Simulation summary

- thortveitite (Sc2Si2O7): HSE06 volume 11.5 Å³ per atom [experiment: volume 11.47 Å³/atom (diffraction)]
- HfC (space group P-3m1): r2SCAN volume 12.7 Å³ per atom
- Li2MnFeO4 (space group P-1): r2SCAN+U volume 9.0 Å³ per atom
- Gd2In (space group P6_3/mmc): r2SCAN+rVV10 shear modulus 28 GPa, Young's modulus 71 GPa
- KV2S4 (space group P2/m): r2SCAN+rVV10 volume 21.9 Å³ per atom
- CuCr2O7 (space group C2/c): r2SCAN+U (remark: the magnetic order is undecided) largest atomic moment 0.66 μB, magnetisation 0.00 T, lead of parallel spins over the best other order 0.0 meV per magnetic atom
- NaCrSn2S6 (space group P-31m): r2SCAN+rVV10 formation energy -0.84 eV per atom
- Fe2O(PO4) (space group I41md), transition: Néel: r2SCAN+U fit to orders mean-field Néel temperature by the fit to orders 872 K, Curie-Weiss temperature by the fit to orders 511 K, magnon bandwidth by the fit to orders 215 meV, magnon speed by the fit to orders 9.8 km/s
- TlAlAs2O6 (space group P2_1): r2SCAN+rVV10 bulk modulus 30 GPa
- spinel NiFe2O4: r2SCAN net magnetic moment 0.00 μB per atom [experiment: saturation moment per atom 0.329 μB (inverse spinel, 0 K)]
- Mn2CrF6 (space group C2/m): r2SCAN+U calculated least direct gap 2.01 eV
- Rb2HfBr6 (space group P-3m1): r2SCAN+rVV10 net magnetic moment 0.00 μB per atom
- SrC2-II (space group C2/c): HSE06 net magnetic moment 0.00 μB per atom
- LiMnO2 (space group C2): r2SCAN net magnetic moment 1.00 μB per atom
- Tb2Pd7Au7 (space group P-42m): r2SCAN density 14.74 g/cm³, energy above competing phases 56 meV/atom, states at Fermi level 0.45 per eV per atom
- CoU2O6 (space group Immm): r2SCAN+U largest atomic moment 2.68 μB, magnetisation 0.00 T, lead of parallel spins over the best other order -6 meV per magnetic atom
- Mn3Fe2Se6 (space group P31m): r2SCANh band gap by r2SCANh 1.50 eV, excess of the least direct gap over the band gap by r2SCANh 0.09 eV
- wurtzite-derived MgGeN2: r2SCAN electronic permittivity by r2SCAN 4.64
- RbScSe2 (space group R-3m): r2SCANh net magnetic moment 0.00 μB per atom
- Tl2CuMnFeTe4 (space group P4_222): r2SCAN+rVV10 largest atomic moment 4.09 μB, magnetisation 0.00 T, lead of parallel spins over the best other order -263 meV per magnetic atom
- Ba2FeIrO6 (space group R-3m): r2SCAN largest atomic moment 3.80 μB, magnetisation 0.43 T, size of the spin polarisation at Fermi level 100 %, lead of parallel spins over the best other order 24 meV per magnetic atom
- PbFCl-type CaBrF (space group P4/nmm): rev-vdW-DF2 formation energy -3.13 eV per atom
- In2SnCl6 (space group Fm-3m): HSEsol calculated least direct gap 3.80 eV, density 3.87 g/cm³, energy above competing phases 132 meV/atom
- CrV(BO3)2 (space group R-3): r2SCAN+U net magnetic moment 0.50 μB per atom